Simulation summary

[DFT-LDA] ordered Ga0.875Al0.125P0.5As0.5 [R3m]: calculated largest energy gap near the Fermi level = 0.901 eV, calculated electronic gap between occupied and empty levels = 0.901 eV
[r2SCAN+D3(BJ)] In3Al5N8 [Cm], neutral In vacancy (site 3 of 3), 48-atom cell: calculated largest energy gap near the Fermi level = 0.887 eV, calculated electronic gap between occupied and empty levels = 0.714 eV
[HSE] SrCoAsO6 [P312], neutral cobalt self-interstitial (Co_i), simulation box of 27 atoms: calculated largest energy gap near the Fermi level = 2.804 eV, calculated electronic gap between occupied and empty levels = 2.804 eV, total magnetic moment per cell = 3 μB, largest on-site spin moment = 0.908 μB
[HSE] chalcopyrite ZnSiAs2 [I-42d], Ge substituting for Zn, 1 in 10: calculated largest energy gap near the Fermi level = 0.959 eV, calculated electronic gap between occupied and empty levels = 0.439 eV; vs experimental value: undoped ZnSiAs2 (chalcopyrite, I-42d): band gap 1.74 eV (298 K, pseudodirect)
[HSE] HgZn2SSe2 [I-4m2], neutral selenium-on-sulfur antisite defect (SeS), simulation box of 30 atoms: calculated largest energy gap near the Fermi level = 1.410 eV, calculated electronic gap between occupied and empty levels = 1.410 eV
[HSE] ordered In0.25Ga0.75Se, neutral indium vacancy (VIn) in a sheet, simulation box of 32 atoms: calculated largest energy gap near the Fermi level = 1.721 eV, total magnetic moment per cell = 1 μB, largest on-site spin moment = 0.259 μB
[r²SCAN] MgCd4HgTe6 [Cm]: calculated largest energy gap near the Fermi level = 1.010 eV, calculated electronic gap between occupied and empty levels = 1.010 eV
[HISS] GaAl3N2P2 [P3m1]: calculated largest energy gap near the Fermi level = 0.464 eV, calculated electronic gap between occupied and empty levels = 0.464 eV
[BLYP] Li3ClI2 [Imm2], tellurium at the iodine position (TeI), 1 out of 10: calculated largest energy gap near the Fermi level = 3.107 eV, calculated electronic gap between occupied and empty levels = 0.527 eV
[HSE] K4Ag2SbBi [Amm2], neutral Bi vacancy, 32-atom cell (remark: doubtful: the moment doesn't fit the electron count, so bands are partly filled on this k-mesh): calculated largest energy gap near the Fermi level = 0.878 eV, calculated electronic gap between occupied and empty levels = 0.000 eV, total magnetic moment per cell = 0.750 μB, largest on-site spin moment = 0.024 μB
[HSE] NiTeO4 [P-1], neutral tellurium-on-nickel antisite defect (TeNi), simulation box of 36 atoms (remark: doubtful: the cell's symmetry or starting geometry may have kept it from a lower structure): calculated largest energy gap near the Fermi level = 1.312 eV, calculated electronic gap between occupied and empty levels = 0.140 eV
[HSE] Ba5Nb4O15 [P-3m1]: calculated largest energy gap near the Fermi level = 4.121 eV, calculated electronic gap between occupied and empty levels = 4.121 eV; vs experimental value: optical gap 3.91 eV (at an unstated temperature, from the onset of diffuse reflectance, on a powder)